Simulation summary

Ca10Ge16B6O51 (space group Pba2) by vdW-DF3-opt2 => mean atomic volume 11 Å^3/atom
cadmium antimonide (space group #61) by revPBE+D3 => mean atomic volume 28 Å^3/atom; vs expt.: volume = 28.46 Å³/atom (diffraction)